{"compound": "Mg₄VSbAs₆", "space_group": "Cm", "method": "PET-OMAD-S (machine-learned potential)", "compression modulus [GPa]": 48}
{"compound": "Al₅P₄As", "space_group": "I-4m2", "method": "DFT-PBEsol", "compression modulus [GPa]": 84}
{"compound": "MgRuSn2O6", "space_group": "C2/m", "method": "DFT-r2SCAN", "remark": "doubtful: it relaxed to a cell whose proportions differ from the given one's by over 8%", "compression modulus [GPa]": 129}
{"compound": "K₂HfNbO₆", "space_group": "Fm-3m", "method": "DFT-r2SCAN", "compression modulus [GPa]": 174}
{"compound": "AuGaSn", "space_group": "F-43m", "method": "SevenNet-l3i5 (machine-learned potential)", "compression modulus [GPa]": 65}
{"compound": "HfTiOS", "space_group": "P63mc", "method": "MACE-MPA-0 (machine-learned potential)", "remark": "doubtful: it relaxed to a cell whose proportions differ from the given one's by over 8%", "compression modulus [GPa]": 146}
{"compound": "Hf₃ZrCN₃", "space_group": "Pmmm", "method": "PET-OMAD-S (machine-learned potential)", "compression modulus [GPa]": 249}
{"compound": "BaSrPtBr", "space_group": "P2₁/m", "method": "DFT-HSE06", "compression modulus [GPa]": 30}
{"compound": "MgLu₃O", "space_group": "Pm-3m", "method": "HISS", "compression modulus [GPa]": 77}
{"compound": "TiNbWAl9", "space_group": "Fmm2", "method": "DFT-PBEsol", "compression modulus [GPa]": 134}
{"compound": "Rb₃ClBr₂", "space_group": "P-3m1", "method": "MACE-MPA-0 (machine-learned potential)", "compression modulus [GPa]": 12}
{"compound": "Mn3Ni2", "space_group": "P4/mmm", "method": "DFT-PBEsol", "remark": "doubtful", "compression modulus [GPa]": 172}
{"compound": "Cu₂NiSn", "space_group": "P4/mmm", "method": "MACE-MPA-0 (machine-learned potential)", "compression modulus [GPa]": 127}
{"compound": "TiNb₂V₂N₅", "space_group": "P3m1", "method": "PET-OMAD-S (machine-learned potential)", "compression modulus [GPa]": 293}
{"compound": "cristobalite-like BPO₄", "method": "DFT-r2SCAN", "compression modulus [GPa]": 64, "experimental value": "bulk modulus = 56 GPa (powder, high-pressure X-ray diffraction)"}
{"compound": "La₂SSeH₂", "space_group": "P-3m1", "method": "MACE-MPA-0+D3(BJ) (machine-learned potential)", "compression modulus [GPa]": 80}
{"compound": "NaCdGaTe₃", "space_group": "Cm", "method": "DFT-r2SCAN", "remark": "doubtful: the cell is unstable against strain in DFT", "compression modulus [GPa]": 30}
{"compound": "Sc₂O₂Se", "space_group": "P-3m1", "method": "AM05", "compression modulus [GPa]": 134}
{"compound": "Y₂VPO₈", "space_group": "I-4m2", "method": "DFT-PBEsol", "compression modulus [GPa]": 140}
{"compound": "InSb3STe5", "space_group": "Cm", "method": "PET-OMAD-S+D3(BJ) (machine-learned potential)", "compression modulus [GPa]": 49}
{"compound": "Zr₄CO", "space_group": "P2/m", "method": "MACE-MPA-0 (machine-learned potential)", "compression modulus [GPa]": 142}
{"compound": "TaRh₂Ni", "space_group": "P4/mmm", "method": "PET-OMat-S (machine-learned potential)", "compression modulus [GPa]": 243}
{"compound": "Ti2ZnSn", "space_group": "P4/mmm", "method": "DFT-PBEsol", "compression modulus [GPa]": 113}
{"compound": "BaRu₂BGe₂", "space_group": "P4/mmm", "method": "PET-OMAD-S (machine-learned potential)", "compression modulus [GPa]": 80}